Calculated properties

TiS3 (titanium trisulfide) (P21/m, No. 11), structure relaxed with r2SCAN+rVV10
functional: an optimally tuned hybrid
computed bandgap energy: 1.0 eV
experiment: band gap 0.9 eV (77 K, photocurrent spectroscopy)

monoclinic potassium ytterbium tungstate
functional: PBE+U
V/N: 14 A^3/atom

Li2GeO3 (lithium metagermanate) (Cmc21, No. 36)
functional: LDA
highest Γ-point phonon frequency including LO-TO splitting: 899 1/cm

bcc iron
functional: r2SCANh
cell length a: 2.889 Å
experiment: a = 2.86 Å

chalcopyrite AgGaS2 (I-42d)
functional: AM05
K_0: 68 GPa
experiment: bulk modulus 67 GPa (chalcopyrite)

Ru2SiV (Fm-3m, No. 225)
functional: r2SCAN+D4
cell length a: 5.884 Å

OsO4 (osmium tetroxide) (C2/c, No. 15)
functional: r2SCAN, corrected for spin-orbit coupling
computed direct band gap: 3.77 eV

rhombohedral antimony telluride (R-3m, No. 166)
functional: r2SCAN0
c33: 17.7 GPa
c44: 6.5 GPa
c66: 26.7 GPa

c-boron nitride
functional: BEEF-vdW
K_0: 367 GPa
experiment: bulk modulus 400 GPa (zinc blende, 300 K, adiabatic, derived from elastic constants)

alpha-Ti (P63/mmc)
functional: PBEsol, at 300 K with vibrations, on the crystal relaxed again in that
V/N: 17 A^3/atom
experiment: volume 17.66 Å³/atom (diffraction)

cubic perovskite barium titanate
functional: LAK
c33: 303 GPa
c44: 133 GPa
c66: 133 GPa
experiment: C44 119 GPa (cubic)

Cu3SbSe4 (I-42m), on the r2SCAN structure
functional: mBJ
computed bandgap energy: 0.0 eV
experiment: band gap 0.3 eV (stannite type, 298 K)

PbF2 (lead fluoride) (Fm-3m, No. 225)
functional: PBEsol, Reuss's bound at 300 K, on the crystal relaxed again in that
K_0: 67 GPa
experiment: bulk modulus 64 GPa (neutron diffraction under pressure)

vanadium aluminum carbide MAX phase (P63/mmc, No. 194)
functional: rev-vdW-DF2
cell length a: 2.895 Å
c-axis lattice parameter: 13.073 Å
experiment: a = 2.914, c = 13.19 Å (211 MAX phase)

PbB4O7 (lead tetraborate) (Pmn21, No. 31)
functional: r2SCANh
formation enthalpy: -2.4 eV/atom
experiment: formation enthalpy -2858 kJ/mol (298 K)

Bi2PbS4 (Pnma, No. 62)
functional: r²SCAN
formation enthalpy: -0.5 eV/atom